Calculated properties

MACE-MPA-0 (machine-learned potential) gives cubic TiSiO₄ (F4̄3m) a shear modulus (Hill average) of 26.73 GPa, a Young's modulus (Hill average) of 73.94 GPa, an elastic constant C11 of 127.2 GPa, an elastic constant C12 of 94.16 GPa, an elastic constant C44 of 36.91 GPa and a Poisson's ratio (Hill average) of 0.383.

PBEsol gives rhombohedral ordered In₀.₈Ga₀.₂As₀.₄Sb₀.₆ (R3m) a formation energy of -0.11 eV/atom.

RPBE predicts that a 2D form of ScGe₂SbS₅ (+1% biaxial strain in its plane) (remark: doubtful) has an ionization potential of 6.38 eV.

LDA gives trigonal Ta₃B₂Si (P3̄m1) (+1.6% uniaxial strain along [0001]) a density of states within about 0.2 eV of the Fermi level of 0.399 states/eV per atom, an energy relative to the unstrained cell of 1.698 meV/atom and a uniaxial stress, positive in tension of 2.814 GPa.

PBEsol gives orthorhombic Co₅NiSi₃ (Amm2) a magnetic moment of 0.41 μB/atom.

HSE06@PBE predicts that orthorhombic BeBr₂ (Ibam) has a calculated smallest direct gap of 6.640 eV.

MACE-MPA-0 (machine-learned potential) predicts that Fe4CoMn2Ni (R3m) has an elastic constant C44 of 65.05 GPa.

r²SCAN predicts that phosgenite-type Pb₂CO₃Br₂ (at 2.5 GPa) has a calculated band gap of 3.25 eV.

HSE06@PBE gives monoclinic Mg₂CdSnO₄ (Pm) a calculated band gap of 1.27 eV.

PBEsol predicts that hexagonal CuMg₄As₃ (P6̄m2) (at 6 GPa) has a volume of 18.3 Å³/atom.

revPBE predicts that cubic Mg₂AuAg (Fm3̄m) (+1.5% biaxial strain in the (111) plane) has a calculated band gap of 0.00 eV.

SevenNet-0 (machine-learned potential) gives PbGe2Si5 (R3m) a lowest optical phonon at the zone centre (negative if imaginary) of 30.35 cm⁻¹.

PBE+D3(BJ) gives CdZnCl4 (P2/m) a bulk modulus of 23 GPa.

PBEsol gives rhombohedral MgInAlO₄ (R3m) (+1.6% biaxial strain in the (0001) plane, other dimensions held) an energy relative to the unstrained cell of 6.326 meV/atom and a mean in-plane stress, positive in tension of 5.745 GPa.

GFN1-xTB (tight binding) predicts that monoclinic ordered In₀.₅Ga₁.₅O₃ (Cm) (+4.5% biaxial strain in the (001) plane) has an energy relative to the unstrained cell of 32.44 meV/atom and a mean in-plane stress, positive in tension of 9.071 GPa.

PBE gives TiAl3C3 (P63/mmc) (-2% biaxial strain in the (0001) plane) an energy relative to the unstrained cell of 13.20 meV/atom and a mean in-plane stress, positive in tension of -9.866 GPa.

PBE+D3(BJ) predicts that Al2SeS (P63mc) has a lowest optical phonon at the zone centre (negative if imaginary) of 23.45 cm⁻¹.

revTPSS predicts that MgCdF4 (Cmmm) has a calculated band gap of 4.35 eV.

LDA (VWN) predicts that Pb2NbSnO6 (P4mm) has a calculated band gap of 0.00 eV.

LDA predicts that rhombohedral ZnSnO₃ (R32) has a hole mass (harmonic mean over directions) of 1.730 m_e.

HSE06@PBE gives monoclinic Cs₃AlO₃ (P2₁/c) (+4.5% shear strain between [100] and [010]) a calculated smallest direct gap of 4.123 eV.

PBE+D3(BJ) predicts that monoclinic ordered AlTe₀.₂₅Se₀.₆₂₅S₀.₁₂₅ (Pm) (+1.5% uniaxial strain along [100]) has a hole mass (harmonic mean over directions) of 0.409 m_e, an energy relative to the unstrained cell of 1.358 meV/atom and a uniaxial stress, positive in tension of 1.156 GPa.

SevenNet-l3i5 (machine-learned potential) gives orthorhombic Hf₂ZrSiO₈ (Amm2) a volume of 11.2 Å³/atom.

PBEsol gives rock-salt SrO a volume of 16.8 Å³/atom. When SrO (Fm-3m) is measured, the volume is 17.19 Å³/atom (298 K, diffraction).